DFT results

| crystal | space group | system | theory | result | lab value |
|---|---|---|---|---|---|
| Sc2Sb | P4/nmm | - | r²SCAN+rVV10 | mean atomic volume 23 Å³ per atom | volume 23.09 Å³/atom (293 K, diffraction) |
| NiScLaP2 | P-3m1 | (01-12) slab, spin-restricted | DFT-r2SCAN | workfunction 2.9 eV | - |